First-principles data

r2SCAN gives La3Bi6SbAs2 [C2/m] (-0.5% biaxial strain in the (010) plane) a lattice constant a of 12.52 Å, a b-axis length of 6.640 Å, a c of 8.449 Å, a mass density of 9.263 g/cc, a mean distance to the closest neighbouring atom of 3.231 Å and a shortest As–neighbor distance in the first coordination shell of 3.158 Å.
r2SCAN+D3(BJ) predicts that Sn2S3Te [C2/m] (remark: doubtful: two programs disagree under rVV10) has a lattice constant a of 16.06 Å.
r2SCAN predicts that SrReF₆ [R3̄, #148] has a lattice constant a of 6.130 Å, a c of 15.12 Å, a mass density of 3.927 g/cc and a mean distance to the closest neighbouring atom of 2.014 Å.
r2SCAN gives ordered MgSe₀.₅Te₀.₅ [P3m1, #156] (at 4.5 gigapascals) a lattice constant a of 4.267 Å, a c of 6.920 Å, a mass density of 3.885 g/cc, a mean distance to the closest neighbouring atom of 2.558 Å, a shortest Se–neighbor distance in the first coordination shell of 2.505 Å and a longest Se bond length in the first coordination shell of 2.548 Å.
HSE06 predicts that Ag₂ZnSiS₄ [Pc, #7] (uniaxially strained by -2% along [001]) has a lattice constant a of 6.424 Å, a b-axis length of 6.651 Å, a c of 10.00 Å, a mass density of 4.319 g/cc, a mean distance to the closest neighbouring atom of 2.261 Å and a shortest Ag–neighbor distance in the first coordination shell of 2.531 Å. Measurements on unstrained Ag2ZnSiS4 (monoclinic, Pc) find a density of 4.366 g/cm³ (calculated from X-ray cell).
HSE06 gives Ag₂CdSiS₄ [Pmn2₁, #31] ((010) biaxial strain, ε = +1.6%) a lattice constant a of 7.818 Å, a b-axis length of 6.956 Å, a c of 6.718 Å, a mass density of 4.404 g/cc, a mean distance to the closest neighbouring atom of 2.293 Å and a shortest Ag–neighbor distance in the first coordination shell of 2.556 Å. In the lab, Ag2CdSiS4 (Pmn21) shows a = 7.957 Å (single crystal, 294 K, single-crystal X-ray diffraction, on the paper's own axes).
HSE06 predicts that open-framework Si (Si24) ((010) biaxial strain, ε = -0.5%) has a lattice constant a of 3.810 Å, a b-axis length of 10.71 Å, a c of 12.62 Å, a mass density of 2.173 g/cc, a mean distance to the closest neighbouring atom of 2.338 Å and a shortest Si–neighbor distance in the first coordination shell of 2.335 Å. Experiment gives Si (Cmcm) a = 3.815, b = 10.684, c = 12.628 Å (single crystal, 100 K, single-crystal X-ray diffraction, on the paper's own axes). Experiment gives unstrained Si (Si24, Cmcm) a density of 2.163 g/cm³.
HSE06 predicts that wurtz-stannite AgCd₂GaSe₄ [Pmn2₁, #31] has a lattice constant a of 8.561 Å, a b-axis length of 7.281 Å, a c of 6.955 Å, a mass density of 5.503 g/cc, a mean distance to the closest neighbouring atom of 2.508 Å and a mean Ag–neighbor distance (4 nearest neighbors) of 2.683 Å. In experiments on it, a = 8.405, b = 7.193, c = 6.843 Å (powder X-ray diffraction, on the paper's own axes). In experiments on AgCd2GaSe4 (orthorhombic wurtzite superstructure), the density is 5.763 g/cm³ (calculated from lattice parameters).
r2SCAN gives ordered Sc₀.₂₅Ga₀.₂₅Al₀.₅N [Cmmm, #65] (uniaxially strained by +2.4% along [100]) a lattice constant a of 6.100 Å, a b-axis length of 8.314 Å, a c of 3.012 Å, a mass density of 4.883 g/cc, a mean distance to the closest neighbouring atom of 2.065 Å and a shortest Ga–neighbor distance in the first coordination shell of 2.023 Å.
r2SCAN gives Sc₂TiPd₃ [P2/m, #10] a lattice constant a of 4.532 Å, a b-axis length of 3.231 Å, a c of 7.450 Å, a mass density of 7.298 g/cc, a mean distance to the closest neighbouring atom of 2.708 Å and a mean Ti–neighbor distance (8 nearest neighbors) of 2.702 Å.
r2SCAN predicts that MnP-type NiSi [Pnma] (+2% uniaxial strain along [100]) has a lattice constant a of 5.238 Å, a b-axis length of 3.274 Å, a c of 5.591 Å, a mass density of 6.011 g/cc, a mean distance to the closest neighbouring atom of 2.273 Å and a shortest Ni–neighbor distance in the first coordination shell of 2.273 Å. When NiSi (Pnma) is measured, a = 5.175, b = 3.332, c = 5.609 Å (diffraction, on the paper's own axes). When unstrained NiSi (B31 (MnP type), Pnma) is measured, the density is 5.86 g/cm³.
r2SCAN gives In4AlGaAs4Sb2 [P1] a lattice constant a of 7.479 Å, a b-axis length of 7.480 Å, a c of 7.480 Å, a mass density of 5.336 g/cc and a mean distance to the closest neighbouring atom of 2.565 Å.